Calculated properties

[PBEsol] Ta3Ni intermetallic (space group #65), at 8 GPa: average volume per atom = 15.3 Å³ per atom
[r²SCAN+rVV10] C4H5N3O2 (space group P1), +1.5% uniaxial strain along [100]: average volume per atom = 9.1 Å³ per atom; vs measured: unstrained C4H5N3O2 (P1): volume 9.69 Å³/atom (105 K, diffraction)
[PBEsol] LiSb3O8 (space group #12): average volume per atom = 13.2 Å³ per atom; vs measured: LiSb3O8 (P21/c): volume 11.20 Å³/atom (diffraction)
[r2SCAN] In2Ga3As2Bi3 (space group #44), -0.75% biaxial strain in the (001) plane: average volume per atom = 30.3 Å³ per atom